Simulation summary

Experimentally, SiO2 (P41212) has a volume of 14.36 Å³/atom (301 K, diffraction). According to Tersoff (force field), α-cristobalite silica (P4₁2₁2) has a V/N of 15.3 Å^3/atom.